Calculated properties

## NbWMo (I4mm)
DFT-r2SCAN results
ab-plane electron-phonon resistivity at 300 K: 3.615 micro-ohm cm
phonon contribution to the c-axis resistivity at 300 K: 4.589 micro-ohm cm
λ_e-ph: 0.185
electron mean free path λ (300 K): 25.20 nm

## AlTiC₂ (aluminum titanium carbide) (R3̄m, no. 166)
DFT-r2SCAN results
ab-plane electron-phonon resistivity at 300 K: 12.23 micro-ohm cm
phonon contribution to the c-axis resistivity at 300 K: 22.70 micro-ohm cm
λ_e-ph: 0.514
electron mean free path λ (300 K): 6.952 nm

## Al, (111) in-plane biaxial strain of +0.8%
DFT-r2SCAN results
ab-plane electron-phonon resistivity at 300 K: 2.188 micro-ohm cm
phonon contribution to the c-axis resistivity at 300 K: 2.263 micro-ohm cm
λ_e-ph: 0.387
electron mean free path λ (300 K): 26.14 nm
observed: unstrained Al (Fm-3m): resistivity 2.65 μΩ cm (polycrystal, 293 K, handbook value), resistivity 2.82 μΩ cm (300 K), electron–phonon coupling constant 0.42 (inversion of superconducting tunnelling spectra)

## ZrVC₂ (zirconium vanadium carbide) (R3̄m, no. 166)
DFT-r2SCAN results
ab-plane electron-phonon resistivity at 300 K: 72.72 micro-ohm cm
phonon contribution to the c-axis resistivity at 300 K: 43.93 micro-ohm cm
λ_e-ph: 1.069
electron mean free path λ (300 K): 2.113 nm